Calculated properties

Compound & Space group & Case & Functional & Remark & Result & observed \\
\hline
Ta₂AlLuO₈ & P2/m, #10 & - & DFT-r2SCAN & - & volume 11.5 Å³/atom & - \\
Li3H3I2ClBr3 & Cm & -0.5% biaxial strain in the (001) plane & DFT-PBEsol & - & static permittivity 6.2 & - \\
Mo₃Nb₂Ti & Cmm2, #35 & biaxially strained by +3.6% in the (100) plane & DFT-r2SCAN & - & longest distance from Mo to its first shell of neighbours 3.317 Å; strain normal to the (100) plane -2.736 % & - \\
Al₃PdAg₂Zr₃ & P-62m, #189 & in the Zr₃Rh₂PdAl₃ lattice & BLYP & - & density of states within about 0.2 eV of the Fermi level 0.509 states/eV per atom & - \\
10H-silicon carbide & P3m1, #156 & biaxially strained by +1% in the (10-10) plane & DFT-PBEsol & without LO-TO splitting & top optical phonon 921 cm-1 & unstrained SiC (3-layer polytype, F-43m): highest zone-centre phonon = 795 cm⁻¹ (Raman) \\
MgZnGe2As4 & I-4 & - & DFT-HSE06 & - & volume 23.8 Å³/atom & - \\
Ga5P4Sb & I-4m2 & on the lattice of Ga5As4Sb & DFT-PBEsol & - & lowest optical phonon at the zone centre (negative if imaginary) 55.35 cm⁻¹ & - \\
La₂SeO & P4/mmm, #123 & - & DFT-r2SCAN & - & density of states within about 0.4 eV of the Fermi level 0.534 states/eV per atom & - \\
C3S2 & Cmce & - & rVV10 & without LO-TO splitting & top optical phonon 2124 cm-1 & - \\
stannite HgCu₂SiTe₄ & - & +1.6% axial strain along [100] at fixed cross-section & evGW0@r2SCAN & - & theoretical band gap 0.42 eV & - \\
ZnAgCdPt & P4mm, #99 & - & PET-MAD-S 1.6 (machine-learned potential) & - & energy of formation -0.20 eV/atom & - \\
ordered PtSe₁.₅Te₀.₅ & P3m1, #156 & -2% uniaxial deformation along [1-100] & r2SCAN+D3(BJ) & - & lowest optical phonon at the zone centre (negative if imaginary) 32.36 cm⁻¹ & - \\